First-principles data

Compound	Symmetry	System	Method	Remark	Result	measured
WSiC$_{2}$	P3m1, #156	-	PET-OMat-S (machine-learned potential)	-	heat of formation 0.20 eV per atom	-
NbTiC$_{2}$	P4/mmm, #123	(110) surface plane, 4.4 Å film	PBE	-	mean density of states in a window of roughly ±0.2 eV centred on E$_{F}$ 0.374 states/eV per atom	-
PtCrSe$_{4}$	P$\bar{3}$m1, #164	Br$_\text{Se}$ (next to 3 Cr), 1 in 16	rev-vdW-DF2	-	a-axis length 3.695 angstrom; unit-cell parameter c 10.56 angstrom; doped-site bond distance d$_{avg}$, averaged over the 3 nearest neighbours 2.611 angstrom; atomic volume change ΔΩ/Ω$_{0}$ 1.494 %	-
α-Sn	Fd-3m	-	PBE	doubtful	mean density of states in a window of roughly ±0.2 eV centred on E$_{F}$ 0.065 states/eV per atom	-
FeCo	Pm$\bar{3}$m, #221	(110) surface plane, 9.9 Å film	PBEsol	-	magnetization M 2.23 μB per atom	-
TiSSe	P3m1	neutral Se vacancy, 27-atom cell	LDA	-	mean density of states in a window of roughly ±0.4 eV centred on E$_{F}$ 0.389 states/eV per atom	-
SnSSe	P3m1, #156	freestanding sheet, 2 layers	PBE+D3(BJ)	-	VBM depth below vacuum 5.96 eV	-
aluminum nitride	-	neutral H$_\text{i}$, 48-atom cell	LDA	-	net spin magnetisation per cell 1 μB; largest local magnetic moment (spin contribution) 0.512 μB	-
NiPdSi	P31m, #157	Sb$_\text{Si}$ (next to 6 Ni and 3 Pd), 1 in 9	PBEsol	-	substitution energy 2.00 eV	-
BiSbTe$_{3}$	P2/m, #10	freestanding sheet, 2 layers	r2SCAN+D4	-	conduction band minimum below the vacuum level 4.32 eV	-
monoclinic Ge3SSeTe	No. 8	-	PBEsol	-	closest atom–atom distance 2.516 angstrom	-
CuZn2As2O8	P-1	-	PET-OMat-S+D3(BJ) (machine-learned potential)	-	V/N 12.2 Å³ per atom	volume = 12.04 Å³/atom (diffraction)